DFT results

1. LiLaOSe (P4/nmm): HSE06 me* 0.44 m_e
2. Ag2Ti (P4/nmm): EAM (force field) (remark: without LO-TO splitting) highest phonon wavenumber at q = 0 (without LO–TO splitting) 257 cm⁻¹
3. Bi4Se3 (R-3m): MACE-MPA-0+D3(BJ) (machine-learned potential) (remark: without LO-TO splitting) highest phonon wavenumber at q = 0 (without LO–TO splitting) 174 cm⁻¹
4. D022 VNi3 (I4/mmm), +1.6% uniaxial strain along [001]: r2SCAN lowest optical phonon frequency at Γ (imaginary shown as negative) 209.2 cm⁻¹
5. Cu2GeO3 (Cc): r2SCAN E_f -0.98 eV atom⁻¹
6. ordered Cd0.2Hg0.8Te (Imm2): r2SCAN (remark: doubtful) isotropic average of the lattice thermal conductivity tensor at room temperature 0.811 W/m-K, directionally averaged lattice thermal conductivity at room temperature without isotope scattering 0.812 W/m-K
7. MgZnO2 (Pmmn), +0.75% biaxial strain in the (100) plane: PET-OMat-S (machine-learned potential) volume 10.0 Å^3/atom
8. ZnLi2GeSe4 (Pc): PBEsol ε(0) 8.6
9. HgNb2Cl6 (C2/m): r2SCAN+D3(BJ) volume 23.7 Å^3/atom
10. NbVO5 (Pmn21): PBEsol (remark: doubtful: it includes the strain energy of another functional's geometry) ΔH_mix relative to V2O5 (Pmmn) and Nb2O5 (Pmmn) 19.94 meV/atom
11. Be3Zn3SeTe5 (P3m1): PET-MAD-S 1.6 (machine-learned potential) E_f -0.56 eV atom⁻¹
12. ordered Hg0.5Zn0.5Se (Cm), pressure: 4 GPa: mBJ calculated direct gap Eg,dir 1.228 eV
13. K2CdSnO4 (I-4): r2SCAN E_f -1.60 eV atom⁻¹
14. HgZnSTe (Pmm2): r2SCAN volume 26.8 Å^3/atom
15. Cd3SSe2 (C2/m): HISS+SOC calculated direct gap Eg,dir 1.061 eV
16. ErMg2 (Fd-3m): PBEsol (remark: doubtful) density of states N(E) averaged over approximately EF ± 0.2 eV 2.864 states/eV per atom, spin polarization ratio near the Fermi energy -74.15 %
17. BiSeBr (P6_3mc), under biaxial strain of +0.75% in the (0001) plane: RS-DDH+SOC calculated direct gap Eg,dir 1.182 eV [lab value: BiSeBr (Pnma): smallest direct gap 1.54 eV (film, room-temperature photoluminescence peak)]
18. ordered Sn0.6Ge0.4S2 (P-3m1), under biaxial strain of -2.4% in the (0001) plane: HSE06 calculated direct gap Eg,dir 1.817 eV
19. PtS (P4_2/mmc), pressure: 3 GPa: r2SCAN volume 18.3 Å^3/atom [lab value: PtS (P42/mmc) at ambient pressure: volume 18.36 Å³/atom (diffraction)]
20. Cs3PS3 (R3m): BLYP (remark: doubtful: it relaxed to a cell whose proportions differ from the given one's by over 8%) directionally averaged hole effective mass (harmonic mean) 2.968 m_e, single-crystal elastic constant C11 12.49 GPa, single-crystal elastic constant C12 3.71 GPa, single-crystal elastic constant C13 10.59 GPa, single-crystal elastic constant C33 34.88 GPa
21. SnRuMg2 (P6_3/mmc), constrained to the Mg2RuGa lattice: HSE12s density of states N(E) averaged over approximately EF ± 0.2 eV 0.491 states/eV per atom
22. β-SrCN2, pressure: 2 GPa: rev-vdW-DF2 directionally averaged hole effective mass (harmonic mean) 0.828 m_e
23. AuNbTiMn (Cmm2): PBEsol+DMFT maximum long-time d-shell magnetic moment in the paramagnetic phase 2.890 μ_B, max. d-shell μ_inst 3.240 μ_B
24. LaMgGe2 (P4/mmm), constrained to the MgLaSn2 lattice: r2SCAN density of states N(E) averaged over approximately EF ± 0.2 eV 0.528 states/eV per atom, mean Fermi velocity ⟨vF⟩ 7.111 10⁵ m/s